First-principles data

Q: What does PW91 give for Co3NiSi8 [Cmmm]?
A: The density of states within about 0.4 eV of the Fermi level is 0.283 states/eV per atom.

Task: estimate the WC result for Na5LiS6 [Amm2] (+1.6% biaxial strain parallel to (010)).
Answer: volume 22 Å³/atom

Task: estimate the PET-OMat-S (machine-learned potential) result for titanium nitride [Fm-3m] (fixed ScN cell).
Answer: longitudinal speed of sound in a polycrystal 7.504 km/s, transverse speed of sound in a polycrystal 4.465 km/s and elastic Debye temperature 651.4 K
As measured, unstrained TiN (B1, Fm-3m) has a Debye temperature of 636 K (calorimetric, computed per mole of metal atoms, not per mole of all atoms, low-temperature specific heat). As measured, unstrained TiN (Fm-3m) has a longitudinal speed of sound of 9.4 km/s (Brillouin scattering) and a transverse speed of sound of 5.72 km/s (Brillouin scattering).

Q: What does r2SCAN+D3(BJ) give for Ga2CS [R3m] (uniaxial strain ε = -1% along [0001])?
A: The volume is 16 Å³/atom.

Q: What does RPBE give for AlB2-type NbB2 [P6/mmm]?
A: The formation energy is -0.7 eV/atom.
Experimentally, it has a formation enthalpy of -60 kcal/mol, or -0.867 eV/atom (298 K).

Q: What does LAK give for CsCl-type ruthenium monosilicide (remark: doubtful)?
A: The density of states within about 0.2 eV of the Fermi level is 0.116 states/eV per atom.

Task: estimate the SevenNet-l3i5 (machine-learned potential) result for Ti3Mn3Sn2 [P-6m2] (remark: without LO-TO splitting).
Answer: highest zone-center phonon frequency 241 cm-1

Q: What does LDA give for Al2AsSb [P-4m2] (remark: without LO-TO splitting)?
A: The highest zone-center phonon frequency is 360 cm-1.

Q: What does PBE+SOC give for MgCd [Fd-3m] (on the lattice of LiCd)?
A: The density of states within about 0.2 eV of the Fermi level is 0.336 states/eV per atom and the mean Fermi velocity is 10.71 10⁵ m/s.

Q: What does HSEsol give for VPtS2Se2 [C2/m]?
A: The calculated band gap is 0.0 eV.

Q: What does GFN1-xTB (tight binding) give for hcp palladium [P6_3/mmc] (hcp (A3) input geometry)?
A: The volume is 16 Å³/atom.
Measurements on Pd (Fm-3m) find a volume of 14.71 Å³/atom (diffraction).

Task: estimate the GGA-PBE result for a sheet of TiCl3 (on the lattice of AlCl3).
Answer: net magnetic moment 0.2 μB/atom

Task: estimate the WC result for TaFePtNi [P4mm].
Answer: density of states within about 0.2 eV of the Fermi level 0.956 states/eV per atom, mean Fermi velocity 3.157 10⁵ m/s, spin polarisation near the Fermi level -46.39 % and largest spin moment on one atom 2.892 μB

Q: What does GGA-PBEsol give for Li2CuAlN2 [Pmn2_1]?
A: The density of states within about 0.4 eV of the Fermi level is 0.037 states/eV per atom.

Task: estimate the GGA-PBEsol result for a two-dimensional (2D) nanosheet of BiSb5Se9 (uniaxial strain ε_yy = +0.8%, y in-plane and ⊥ shortest lattice vector).
Answer: mean electron effective mass 0.11 m_e

Q: What does HSE06@PBE give for indium oxyfluoride [Fddd] (+1.5% biaxial strain parallel to (010))?
A: The calculated band gap is 2.7 eV.